Measurements on Cd2LaNi (Cmcm) find a = 4.272, b = 9.948, c = 8.165 Å (X-ray powder and single-crystal diffraction, on the paper's own axes). intermetallic Cd$_{2}$LaNi in Cmcm (+1.5% uniaxial strain parallel to [010]) was studied in DFT-r2SCAN, where its lattice constant a equals 4.276 Å, its lattice constant b equals 9.953 Å, its lattice constant c equals 8.181 Å, its ρ$_{calc}$ equals 8.059 g/cm3, its average nearest-neighbor distance equals 2.738 Å and its minimum first-shell coordination distance d$_{min}$ of Cd equals 2.764 Å.
intermetallic FePtAl$_{2}$ in P4/mmm was studied in HSE12s, where its DOS within ~0.2 eV of E$_{F}$ equals 0.184 states/eV per atom, its average electron speed at the Fermi level equals 7.013 10⁵ m/s, its G$_{VRH}$ equals 103.0 GPa, its Hill-averaged Young's modulus equals 264.6 GPa, its elastic stiffness constant C$_{11}$ equals 281.1 GPa and its elastic stiffness constant C$_{12}$ equals 197.3 GPa.
Mg4Ta2Pd3Ir3 in P4/mmm was studied in DFT-PBEsol, where its minimum optical phonon frequency ω$_{min}$ at the Γ point (imaginary modes negative) equals 78.34 cm^-1.
Within PBEsol+DMFT, intermetallic IrCo$_{8}$ in I4/mmm (at a pressure of 12 GPa) is found to have a calculated VBM–CBM gap of 0.00 eV.
ordered Cd$_{0.25}$Hg$_{0.25}$Zn$_{0.5}$S in I$\bar{4}$2m (uniaxially strained by +2% along [001], zero transverse strain) was studied in Stillinger-Weber (force field), where its E(ε) − E(0) equals 2.576 meV per atom and its longitudinal stress in uniaxial tension (+) or compression (−) equals 1.826 GPa.
intermetallic Sr$_{3}$LaAg$_{4}$ in R$\bar{3}$m was studied in PET-OMAD-S (machine-learned potential) (remark: without LO-TO splitting), where its maximum zone-center phonon frequency (no LO-TO splitting) equals 124 cm^-1.
hexagonal Pd$_{2}$Si (+1.5% uniaxial strain parallel to [11$\bar{2}$0]) was studied in TM, where its DOS within ~0.2 eV of E$_{F}$ equals 0.210 states/eV per atom.
MgHfRh4Zn2 in P4/mmm was studied in MS-PBEl, where its DOS within ~0.2 eV of E$_{F}$ equals 0.317 states/eV per atom.
intermetallic Re$_{4}$Fe$_{2}$PtCo$_{3}$ in P4mm was studied in vdW-DF-cx (remark: doubtful), where its DOS within ~0.2 eV of E$_{F}$ equals 1.240 states/eV per atom, its spin polarization near the Fermi level equals 15.42 % and its maximum spin magnetic moment on a single atom equals 1.935 μ_B.
Within DFT-PBEsol, platinum copper germanide (Pt$_{3}$CuGe$_{6}$) in R$\bar{3}$m (+3% uniaxial strain parallel to [0001]) is found to have a DOS within ~0.2 eV of E$_{F}$ of 0.351 states/eV per atom, an E(ε) − E(0) of 7.441 meV per atom and a longitudinal stress in uniaxial tension (+) or compression (−) of 4.540 GPa.
yttrium gallium aluminum silicide (Y$_{2}$GaAl$_{4}$Si) in Amm2 (+0.75% (001) biaxial strain) was studied in DFT-PBEsol, where its DOS within ~0.2 eV of E$_{F}$ equals 0.245 states/eV per atom, its E(ε) − E(0) equals 0.532 meV per atom and its avg. in-plane stress (+ = tension) equals 0.622 GPa.
scandium cobalt vanadium oxide (Sc$_{2}$CoVO$_{6}$) in R3 was studied in r²SCAN+rVV10, where its V/N equals 10.6 Å^3/atom.